DFT results

GaAl3P2Bi2 [R3m, no. 160]
functional: SG4
lowest optical phonon at the zone centre (negative if imaginary): 24.40 cm⁻¹

YGe3 [Cmcm, no. 63], ε_[010] = +2%, uniaxial
functional: r²SCAN
calculated band gap: 0.00 eV

CaLa2Ru [P4/mmm]
functional: r²SCAN
remark: doubtful
mean Fermi velocity: 2.569 10⁵ m/s

ScAlN2 [R-3m, no. 166]
functional: LDA
electron effective mass: 0.33 m_e

Pd2AgSn [P4/mmm]
functional: GGA-PBEsol
remark: without LO-TO splitting
highest zone-center phonon: 165 cm-1

GdScO2 [R-3m]
functional: HSE
calculated band gap: 0.00 eV

LaInSe2 [R-3m, no. 166], fixed YInSe2 cell
functional: GGA-PBEsol
mean distance to the nearest neighbour: 2.978 Å
mean distance from the La site to its 6 nearest neighbours: 2.935 Å

KInCl2 [R-3m, no. 166]
functional: LDA
remark: doubtful: it relaxed to a cell whose proportions differ from the given one's by over 8%
hole mass (harmonic mean over directions): 1.298 m_e

CdAlInS4 [I-4, no. 82]
functional: WC
electron effective mass: 0.27 m_e

Pd3PtGe4 [Pm, no. 6]
functional: GGA-PBEsol
density of states within about 0.4 eV of the Fermi level: 0.278 states/eV per atom
shear modulus (Hill average): 57.78 GPa
Young's modulus (Hill average): 153.6 GPa
highest zone-centre vibration of the computed cell: 243.6 cm⁻¹
energy of mixing from PtGe and PdGe in the Pnma structure: -7.655 meV/atom
Poisson's ratio (Hill average): 0.329

Pd5Ag [P4/mmm]
functional: r²SCAN
lattice constant a: 2.775 Å
lattice constant c: 11.91 Å
density: 11.59 g/cm³
mean distance to the nearest neighbour: 2.764 Å

rock-salt InN [Fm-3m], -3% uniaxial strain along [110]
functional: r²SCAN
remark: without LO-TO splitting
highest zone-center phonon: 334 cm-1
expt.: InN (F-43m): highest zone-centre phonon 457 cm⁻¹ (film, Raman scattering)

Mg2STe [P3m1, no. 156]
functional: GGA-PBEsol
volume: 27.5 Å³/atom

Ta2CrTiMn2 [C2/m]
functional: r²SCAN
remark: doubtful
mean distance from the Ti site to its 12 nearest neighbours: 2.714 Å

BiSbIn2S6 [Pm, no. 6]
functional: DD-r2SCANH
calculated band gap: 1.65 eV

Nb6Mo3W [Amm2, no. 38]
functional: HSE
density of states within about 0.4 eV of the Fermi level: 0.720 states/eV per atom
energy of mixing from Nb3Mo2 and Nb3W2 in the I4/mmm structure: 0.983 meV/atom